Simulation summary

MgScGaO4 (space group R3m) by LDA -> lattice constant a 3.269 Å, lattice constant c 24.80 Å
Si₂GeN₄ (010) surface (space group #11), 7.5 Å film by GGA-PBE -> electron affinity 4.9 eV
In₂AlSc₃N₆ (space group #12) by GGA-PBEsol -> energy of mixing from ScInN2 and ScAlN2 in the C2/m structure 11.28 meV/atom, hole mass (harmonic mean over directions) 0.682 m_e
Sn₂SSe (space group #38), two-dimensional crystal, 1 layer by rev-vdW-DF2 (remark: doubtful) -> ionization potential 4.4 eV
MoTa (010) surface (space group #65), 11.7 Å film by GGA-PBE -> surface energy 2.5 J/m²
Al₂Mg, film with its surfaces parallel to the (112̄0) planes, about 7 Å thick ({110} on the underlying cubic axes), with Cd for the outermost Al by LDA (remark: doubtful) -> density of states within about 0.2 eV of the Fermi level 0.300 states/eV per atom
W3GeSi5 (space group Fmm2), (100) surface, 4.6 Å film by MACE-MPA-0 (machine-learned potential) -> surface energy 1.7 J/m²
ZnCdGe₂O₆ (space group #146) by GGA-PBE -> density 6.212 g/cm³, mean distance to the nearest neighbour 1.951 Å, lattice constant a 5.132 Å, lattice constant c 14.74 Å, mean distance from Ge to its 6 nearest neighbours 1.938 Å
WAl5 (space group P6322), (10-10) surface, 4.3 Å film by revPBE -> work function 4.2 eV
Bi₂Sb₄Te₉, two-dimensional crystal by r²SCAN -> formation energy -0.2 eV per atom
SnSiO₄ (100) surface (space group #113), 4.5 Å film by PBEsol+D3(BJ) -> electron affinity 5.5 eV
Sb2Se2Te (space group R-3m), sheet, 1 layer by HSEsol -> ionization potential 5.8 eV
2H beta-gallium monoselenide, two-dimensional crystal, 4 layers by PBE0@PBE -> calculated band gap 2.5 eV [measured: GaSe (P63/mmc): band gap 2.3 eV (film, 3 layers, 77 K, scanning tunnelling spectroscopy)]
SiP₂ (silicon diphosphide) (space group #55), neutral vacant Si site (Va_Si) (site 1 of 2), 48-atom cell by PBE+D3(BJ) (remark: doubtful: the moment doesn't fit the electron count, so bands are partly filled on this k-mesh) -> net spin moment of the cell 0.669 μB, largest spin moment on one atom 0.096 μB
Ga₂In₂SeS₃, two-dimensional crystal by PBEsol+D3 (remark: doubtful: it includes the strain energy of another functional's geometry) -> energy of mixing from InGaS2 and InGaSe2 as such sheets 10.00 meV/atom
Sn₂Si₄C₃Ge₃ (space group #8) by r²SCAN -> volume 17 Å³ per atom
GaBSb₂ (space group #115), neutral Sb-on-Ga antisite (Sb_Ga), 64-atom cell, from the pure elements by GGA-PBE -> formation energy 1.9 eV
TiVCN (space group P4/mmm), (110) surface, 10.4 Å film by WC (remark: doubtful: it includes the strain energy of another functional's geometry) -> surface energy 1.6 J/m²
NbSnS2 (space group P63/mmc) by GGA-PBEsol (remark: doubtful) -> density of states within about 0.4 eV of the Fermi level 0.341 states/eV per atom
ZnMg₃O₄ (space group #25), neutral vacant O site (Va_O) (site 2 of 4), under +0.75% of biaxial strain in the (010) plane ({0001} on the underlying hexagonal axes), 32-atom cell, from the pure elements by MACE-MPA-0+D3(BJ) (machine-learned potential) -> formation energy 5.6 eV
ZrHf₃SeS₇, two-dimensional crystal by rev-vdW-DF2 (remark: doubtful) -> mean electron effective mass 0.43 electron masses
layered hexagonal AlN (space group P63/mmc), (0001) surface, 10.5 Å film by GGA-PBEsol -> electron affinity 2.0 eV [measured: AlN (phase not stated): electron affinity 1.9 eV (clean surface, approximate)]
Pb4SnSe5 (space group R-3m), (11-20) surface, 4.4 Å film by r²SCAN -> electron affinity 3.2 eV
TaWS4 (space group P-3m1) by PBE+D3(BJ) -> lattice constant a 3.227 Å, lattice constant c 24.09 Å